First-principles data

compound & space group & system & theory & remark & result & experiment \\
\hline
Pt$_{8}$GeSi$_{7}$ & Pm, monoclinic & biaxially strained by +1.2% in the (001) plane & SevenNet-0 (machine-learned potential) & - & volume 15.7 Å³ per atom & - \\
HfZr$_{3}$S$_{8}$ & P$\bar{4}$m2, tetragonal & - & DFT (PBE) & - & frequency of the lowest Γ-point optical mode (negative values denote imaginary frequencies) -65.40 1/cm & - \\
RbO$_{4}$Cl & F$\bar{4}$3m, cubic & at the lattice parameters of CsO$_{4}$Cl & PBEsol+D3(BJ) & without LO-TO splitting & top zone-centre optical mode 1031 1/cm & - \\
Ge$_{3}$Sn$_{3}$N$_{8}$ & Pm, monoclinic & - & PET-MAD-S 1.6 (machine-learned potential) & - & Voigt–Reuss–Hill shear modulus 46.17 GPa; modulus of elasticity (Hill average) 121.6 GPa; Poisson's ratio from the Hill-averaged bulk and shear moduli 0.317; empirical Vickers hardness estimate 6.971 GPa; longitudinal acoustic velocity (polycrystalline average) 5.520 km/s; transverse wave speed c$_{T}$ in a polycrystalline solid 2.856 km/s & - \\
perovskite KZnF$_{3}$ & - & uniaxially strained by -2.25% along [001] & DFT (PBEsol) & - & calculated direct gap E$_{g}$,dir 5.611 eV & - \\
LuNbO$_{4}$ & P$\bar{4}$m2, tetragonal & at 16 GPa & DFT (r2SCAN) & doubtful & electron effective mass m* 0.64 m_e & - \\
CdZn$_{2}$Te$_{3}$ & P3m1, trigonal & uniaxially strained by -1% along [1$\bar{1}$00] & bond-order (force field) & - & E$_{strain}$ 0.370 meV/atom; uniaxial stress σ (positive in tension) -0.411 GPa & - \\
NbP & P$\bar{6}$m2, hexagonal & at the lattice parameters of MoP & PET-OMAD-S (machine-learned potential) & without LO-TO splitting & top zone-centre optical mode 455 1/cm & unstrained NbP (non-centrosymmetric body-centred tetragonal (NbAs type), I41md): highest zone-centre phonon = 389.2 cm⁻¹ (single crystal, 300 K, polarized micro-Raman) \\